First-principles data

| compound | symmetry | system | method | remark | computed bandgap energy [eV] | expt. |
|---|---|---|---|---|---|---|
| KAg2PCl6 | R3 | +3% (0001) biaxial strain | r2SCAN50 | - | 6.84 | - |
| ordered PbS0.2Te0.4Se0.4 | Imm2 | +1.5% axial strain along [010] at fixed cross-section | HSE06 | - | 0.86 | - |
| W2SSe2Te | P3m1 | +1.6% biaxial strain in the (0001) plane, other dimensions held | evGW0@r2SCAN | - | 0.89 | - |
| In6AlPSb6 | Imm2 | at the lattice parameters of Ga6AlPSb6 | HSE06 | - | 0.50 | - |
| Sc3Cu | Pm-3m | - | PBEsol | - | 0.00 | - |
| chalcopyrite CuGaS2 | - | +1.5% [100] uniaxial strain | HSE06 | - | 2.17 | unstrained CuGaS2 (chalcopyrite, I-42d): band gap = 2.4 eV |
| ordered Sn0.5Ge0.5Pb2 | P-3m1 | - | HSE06 | - | 0.00 | - |
| BeMn3Te4 | P-4m2 | +2.25% axial strain along [110] at fixed cross-section | HSE06 | doubtful: the k-points may have missed a band edge, or a crossing of bands | 2.66 | - |
| H5NCl2 | Imm2 | - | HSE06+D3 | - | 6.80 | - |
| Ta3Ti2W3 | Immm | +1.6% [001] uniaxial strain | OFR2 | - | 0.00 | - |
| PbCuF4 | C2/m | - | HSE06 | - | 3.93 | - |
| CdO | Pnma | at the lattice parameters of HgO | HSE06+D3(BJ) | - | 0.97 | unstrained CdO (Fm-3m): optical gap = 2.5 eV (direct) |
| Cd3Hg2ZnTe6 | P3m1 | - | HSE06 | - | 0.75 | - |
| chalcopyrite AgInSe2 | I-42d | +0.8% [001] uniaxial strain | r2SCAN | - | 0.38 | unstrained AgInSe2 (chalcopyrite, I-42d): band gap = 1.23 eV (100 K, optical absorption) |
| Zr4MoN5 | R-3m | - | rMS-RPBEl | - | 0.00 | - |
| Cs2ThI6 | Fm-3m | - | DD-RSH-CAM | - | 5.05 | - |